Computed values

Compound, Space group, System, Theory, Remark, Result, measured
InGa3Se3S, P3m1, -, PBE+D3(BJ), -, hole effective mass (harmonic mean over directions) 0.201 mₑ; arithmetic mean of the Voigt and Reuss shear moduli 18.62 GPa; VRH Young's modulus 46.38 GPa; elastic tensor component C11 85.94 GPa; elastic tensor component C12 24.50 GPa, -
Y2Sc3N5, C2/m, under biaxial strain of +0.75% in the (001) plane, PBEsol, -, cell length a 10.41 Å; unit-cell parameter b 4.690 Å; c-axis length 7.331 Å; calculated density 5.036 g/cm^3; mean NN distance 2.257 Å; shortest bond length from Y to its first coordination sphere 2.313 Å, -
KMn11O17, R3m, -, r²SCAN, -, total magnetic moment per atom 1.52 Bohr magnetons per atom, -
Hg2SnSe2Te, I4/mmm, -, PBE, -, average volume per atom 26.6 A^3/atom, -
ScZnInO4, R3m, -, LDA, -, hole effective mass (harmonic mean over directions) 2.040 mₑ, -
InNiO3, P4mm, -, r²SCAN, not the ground state, calculated band gap 0.00 eV, -
cubic antiperovskite Na3OCl, -, under biaxial strain of +1% in the (001) plane, r²SCAN, -, average volume per atom 18.1 A^3/atom, unstrained Na3OCl (Pm-3m): volume 18.18 Å³/atom (diffraction)
HfZrTi2N2, P21, under biaxial strain of -3.6% in the (010) plane, PBE, -, longest Hf bond length in the first coordination shell 2.247 Å; perpendicular strain ε⊥ along the (010) normal 4.602 %, -
Li2InBi, Fm-3m, at 2 GPa, r²SCAN, -, average volume per atom 20.9 A^3/atom, -
In2AlP3, P3m1, -, PET-MAD-S 1.6+D3(BJ) (machine-learned potential), -, average volume per atom 23.6 A^3/atom, -
Cu2CdTiS4, I-42m, under biaxial strain of -0.75% in the (110) plane, PBEsol, -, lowest optical phonon frequency at Γ (imaginary shown as negative) 56.38 cm^-1, -
NbN (niobium nitride), P63mc, -, PW91, -, D(E) averaged from about 0.2 eV below to about 0.2 eV above EF 0.294 states/eV per atom; average electron speed at the Fermi level 3.108 10⁵ m/s, -